DFT results

LaCoGe3 (I4mm) was studied in r2SCAN, where its volume equals 18.6 Å³/atom. In experiments on LaCoGe3 (I4mm), the volume is 18.67 Å³/atom (diffraction).

Within LAK, the RbSrCl2Br(101) surface (P4/mbm) (9.4 Å thick film) is found to have an ionization energy of 7.02 eV.